1. NbWO4 (Cmmm), biaxial ε∥ = +3%, (001) plane: DFT-PBE average DOS within approximately ±0.2 eV of the Fermi level 0.513 states/eV per atom, energy relative to the unstrained structure 32.88 meV per atom, average in-plane stress (tensile positive) 14.60 GPa
2. HgRuP2 (R3m): DFT-PBEsol average DOS within approximately ±0.2 eV of the Fermi level 0.755 states/eV per atom, average Fermi velocity 3.905 10⁵ m/s
3. NbTiCo4 (F-43m): DFT-PBEsol average DOS within approximately ±0.2 eV of the Fermi level 1.499 states/eV per atom, spin polarization ratio near the Fermi energy -1.30 %, largest single-site spin moment (m_max) 0.117 μ_B
4. Sc6NiTe2 (P-62m): revPBE average DOS within approximately ±0.2 eV of the Fermi level 1.253 states/eV per atom
5. Heusler Ni2MnSn (Fm-3m): DFT-PBEsol average DOS within approximately ±0.2 eV of the Fermi level 0.639 states/eV per atom, average Fermi velocity 4.523 10⁵ m/s, spin polarization ratio near the Fermi energy -27.93 %, largest single-site spin moment (m_max) 3.447 μ_B
6. Ti2TaNbRu4 (P4/mmm), -1% biaxial strain in the (001) plane: DFT-PBEsol average DOS within approximately ±0.2 eV of the Fermi level 0.814 states/eV per atom, energy relative to the unstrained structure 2.183 meV per atom, average in-plane stress (tensile positive) -2.122 GPa
7. Sc6BSnSi (P-6): BLYP average DOS within approximately ±0.2 eV of the Fermi level 1.624 states/eV per atom
8. TaP (P-6m2): LDA+SOC average DOS within approximately ±0.2 eV of the Fermi level 0.144 states/eV per atom
9. GaH2F (P4/mmm): DFT-PBEsol average DOS within approximately ±0.2 eV of the Fermi level 0.061 states/eV per atom
10. C15 ZrZn2 (Fd-3m), under an applied pressure of 6 GPa: DFT (r2SCAN) average DOS within approximately ±0.2 eV of the Fermi level 1.212 states/eV per atom, Tm 1652 K; vs measured: ZrZn2 (Fd-3m) at ambient pressure: melting point 1453 K (quoted from phase-diagram compilations)
11. AuAgSn8 (C222), biaxial ε∥ = +1.5%, (001) plane: DFT-PBE (remark: doubtful) average DOS within approximately ±0.2 eV of the Fermi level 0.471 states/eV per atom
12. CuAl3 (P4/mmm): r2SCAN+D4 average DOS within approximately ±0.2 eV of the Fermi level 0.282 states/eV per atom, average Fermi velocity 10.58 10⁵ m/s, structural energy difference relative to the C2/m form -46.45 meV per atom
13. TiTaCu6 (Pmm2): DFT (r2SCAN) average DOS within approximately ±0.2 eV of the Fermi level 0.449 states/eV per atom
14. FeAl (Pm-3m): DFT (r2SCAN) average DOS within approximately ±0.2 eV of the Fermi level 1.419 states/eV per atom, average Fermi velocity 2.942 10⁵ m/s, spin polarization ratio near the Fermi energy -71.05 %, largest single-site spin moment (m_max) 2.017 μ_B; vs measured: ordered moment 0 μB (for Fe)
15. Cu2SiO4 (I-42m): DFT (LDA) average DOS within approximately ±0.2 eV of the Fermi level 0.483 states/eV per atom
16. Ti3Sn (Pm-3m): DFT (LDA) average DOS within approximately ±0.2 eV of the Fermi level 1.454 states/eV per atom, average Fermi velocity 1.862 10⁵ m/s
17. PbSnCdSe3 (I4mm): DFT (LDA) average DOS within approximately ±0.2 eV of the Fermi level 0.065 states/eV per atom
18. delta-TiH2: DFT-PBE average DOS within approximately ±0.2 eV of the Fermi level 0.582 states/eV per atom, average Fermi velocity 1.897 10⁵ m/s
19. TiTaNbC3 (P3m1), fixed VTaNbC3 cell: vdW-DF average DOS within approximately ±0.2 eV of the Fermi level 0.318 states/eV per atom
20. TaSbS5 (I4mm): optB88-vdW average DOS within approximately ±0.2 eV of the Fermi level 0.440 states/eV per atom
21. HfTiGe2 (Pmma), +3% biaxial strain in the (001) plane, other dimensions held: DFT-PBE average DOS within approximately ±0.2 eV of the Fermi level 0.518 states/eV per atom
22. Ca2ZrTaO6 (P4/mmm): DFT-PBEsol average DOS within approximately ±0.2 eV of the Fermi level 0.189 states/eV per atom
23. Au2SrSnO4 (P-3m1): WC (remark: doubtful) average DOS within approximately ±0.2 eV of the Fermi level 0.724 states/eV per atom
24. AuAlPBr (R3m): rev-vdW-DF2 average DOS within approximately ±0.2 eV of the Fermi level 0.281 states/eV per atom, average Fermi velocity 4.318 10⁵ m/s
25. ZrSnSe3Te, atomically thin sheet, biaxial in-plane strain ε = -1.5%: DFT-PBE average DOS within approximately ±0.2 eV of the Fermi level 0.166 states/eV per atom
26. Pb2CGe (Pm): DFT-PBEsol (remark: doubtful) average DOS within approximately ±0.2 eV of the Fermi level 0.323 states/eV per atom
27. NiGaAs (F-43m), on the lattice of NiSiAs: DFT (LDA) average DOS within approximately ±0.2 eV of the Fermi level 0.313 states/eV per atom, average Fermi velocity 7.159 10⁵ m/s, largest single-site spin moment (m_max) 0.000 μ_B
28. WGeSi (I4mm), biaxial ε∥ = -2%, (001) plane: TPSS average DOS within approximately ±0.2 eV of the Fermi level 0.167 states/eV per atom, average Fermi velocity 5.217 10⁵ m/s
29. MgCu4S5 (R3m): DFT-PBE average DOS within approximately ±0.2 eV of the Fermi level 0.803 states/eV per atom
30. Pb2Si3 (C2/m): DFT (r2SCAN) average DOS within approximately ±0.2 eV of the Fermi level 0.066 states/eV per atom
31. WMoN2 (Pmm2), biaxial ε∥ = +2%, (001) plane: DFT-PBE average DOS within approximately ±0.2 eV of the Fermi level 0.547 states/eV per atom, average Fermi velocity 5.157 10⁵ m/s, energy relative to the unstrained structure 18.78 meV per atom, average in-plane stress (tensile positive) 14.13 GPa
32. face-centered cubic Ni: rev-vdW-DF2 average DOS within approximately ±0.2 eV of the Fermi level 1.681 states/eV per atom, average Fermi velocity 2.803 10⁵ m/s, spin polarization ratio near the Fermi energy -80.10 %, largest single-site spin moment (m_max) 0.646 μ_B, Drude ħω_p (rms average over x, y and z) 7.070 eV, directionally averaged resistivity–mean free path product 4.058 10⁻¹⁶ Ω m²; vs measured: ordered moment 0.62 μB (for Ni, neutron scattering), plasma energy 4.88 eV (Drude fit by eye to infrared optical constants); Ni (Fm-3m): product of resistivity and mean free path 18.3 10⁻¹⁶ Ω m² (film, 295 K, by Fuchs' model, Fuchs-Sondheimer fit of resistivity against thickness)